Computed values

formula; symmetry; system; experimental value; method; remark; result
La2RhGa4Ge2; I4/mmm; -; -; HSE06; -; density of states within about 0.2 eV of the Fermi level 0.312 states/eV per atom
Bi₂Te₃; C2/m; at 1.5 gigapascals; Bi2Te3 (R-3m) at ambient pressure: volume = 33.95 Å³/atom (diffraction); GFN1-xTB (tight binding); -; volume 27 Å³/atom
Mn₂C; Pnnm; -; -; PBEsol; -; net moment 1.0 μB/atom
tetragonal BiOBr; -; -; volume = 20.64 Å³/atom (diffraction); r2SCAN+rVV10; -; volume 21 Å³/atom
InVO₄; I4₁/a; +1.5% shear deformation between [100] and [001]; -; HSE06; -; calculated band gap 3.2 eV
paraelectric LiTaO₃; -; -; -; r2SCAN; -; hole mass (harmonic mean over directions) 1.723 m_e
Ti8SnGeN4O2; Imm2; -3.6% biaxial strain in the (001) plane; -; HSE06; -; density of states within about 0.4 eV of the Fermi level 0.380 states/eV per atom
Ga₂S₃; R3̄m; at 4.5 gigapascals; Ga2S3 (α) at ambient pressure: optical gap = 3.42 eV (77 K); rVV10; -; calculated band gap 0.0 eV
MgTi₃Ru₄; R3̄m; -; -; SevenNet-0 (machine-learned potential); without LO-TO splitting; top optical phonon 292 cm-1
CsGeBiI₆; P312; -; -; HISS; without LO-TO splitting; top optical phonon 150 cm-1
Ga₄B₃N₇; R3m; -; -; PBEsol; -; volume 9 Å³/atom
Ba5Sb2OSe; P4/mmm; -; -; TASK; -; calculated band gap 1.7 eV